Formula; Symmetry; Method; Remark; Result; experiment
Cr3Fe3BeGe2; P-62m; r2SCAN; -; "maximum on-site magnetic moment 2.88 μ_B; magnetisation μ0M 0.00 T; abs((N_↑ − N_↓)/(N_↑ + N_↓)) at EF 0.00 %; energy by which FM order is favored over the best competing order -49.9 meV per magnetic atom"; -
Th5Pt4Cd; Pbam, #55; r2SCAN; -; "maximum on-site magnetic moment 0.10 μ_B; magnetisation μ0M 0.03 T; abs((N_↑ − N_↓)/(N_↑ + N_↓)) at EF 7 %"; -
ferric fluoride (FeF3); Pnma, #62; r2SCAN+U; -; "maximum on-site magnetic moment 4.06 μ_B; magnetisation μ0M 0.00 T; energy by which FM order is favored over the best competing order -65 meV per magnetic atom"; "FeF3 (Fd-3m): ordered moment = 3.32 μB (for Fe, by neutron scattering); FeF3 (R-3c): saturation magnetisation = 0.004 T (300 K)"
Fe5O8; P43212, #96; r2SCAN+U; -; "maximum on-site magnetic moment 3.84 μ_B; magnetisation μ0M 0.32 T; energy by which FM order is favored over the best competing order -249 meV per magnetic atom"; -
HfRuTaO7; Immm, #71; r2SCAN+rVV10; -; "maximum on-site magnetic moment 1.18 μ_B; magnetisation μ0M 0.09 T; abs((N_↑ − N_↓)/(N_↑ + N_↓)) at EF 100 %; energy by which FM order is favored over the best competing order 15 meV per magnetic atom"; -
BeFeN2; I-42d, #122; r2SCAN; -; "maximum on-site magnetic moment 2.49 μ_B; magnetisation μ0M 0.00 T; abs((N_↑ − N_↓)/(N_↑ + N_↓)) at EF 0.00 %; energy by which FM order is favored over the best competing order -183 meV per magnetic atom"; -
Zn3MnVN4; P31m, #157; r2SCAN; the magnetic order is undecided; "maximum on-site magnetic moment 3.79 μ_B; magnetisation μ0M 0.07 T; abs((N_↑ − N_↓)/(N_↑ + N_↓)) at EF 100 %; energy by which FM order is favored over the best competing order -149 meV per magnetic atom"; -
FeMoO3; R-3, #148; r2SCAN+U; -; "maximum on-site magnetic moment 3.82 μ_B; magnetisation μ0M 0.40 T; energy by which FM order is favored over the best competing order -179 meV per magnetic atom"; -
Li3Sc4Cr3O6(CO3)6; P-1, #2; r2SCAN; the magnetic order is undecided; "maximum on-site magnetic moment 2.31 μ_B; magnetisation μ0M 0.00 T; energy by which FM order is favored over the best competing order -158 meV per magnetic atom"; -
La3MoAs5; P63/m, #176; r2SCAN; the magnetic order is undecided; "maximum on-site magnetic moment 1.20 μ_B; magnetisation μ0M 0.10 T; abs((N_↑ − N_↓)/(N_↑ + N_↓)) at EF 31 %; energy by which FM order is favored over the best competing order 2 meV per magnetic atom"; -
LiNiVO4; C2/c; r2SCAN+U; -; "maximum on-site magnetic moment 1.68 μ_B; magnetisation μ0M 0.00 T; energy by which FM order is favored over the best competing order -1.3 meV per magnetic atom"; -
Bi2NiO5; P1, #1; r2SCAN+U+rVV10; -; "maximum on-site magnetic moment 1.66 μ_B; magnetisation μ0M 0.00 T; energy by which FM order is favored over the best competing order -51 meV per magnetic atom"; -
CuMg4O5; I4/mmm; r2SCAN; the magnetic order is undecided; "maximum on-site magnetic moment 0.65 μ_B; magnetisation μ0M 0.13 T; abs((N_↑ − N_↓)/(N_↑ + N_↓)) at EF 100 %; energy by which FM order is favored over the best competing order 0.0 meV per magnetic atom"; -
Fe2RuPdP4; P-1, #2; r2SCAN+rVV10; the magnetic order is undecided; "maximum on-site magnetic moment 0.18 μ_B; magnetisation μ0M 0.00 T; abs((N_↑ − N_↓)/(N_↑ + N_↓)) at EF 4 %; energy by which FM order is favored over the best competing order 0.0 meV per magnetic atom"; -
Li2BaMn4N4; I4/mmm, #139; r2SCAN; -; "maximum on-site magnetic moment 3.31 μ_B; magnetisation μ0M 0.00 T"; -
VCr3B8; R-3m; r2SCAN; -; "maximum on-site magnetic moment 0.81 μ_B; magnetisation μ0M 0.00 T; abs((N_↑ − N_↓)/(N_↑ + N_↓)) at EF 0.00 %; energy by which FM order is favored over the best competing order -13 meV per magnetic atom"; -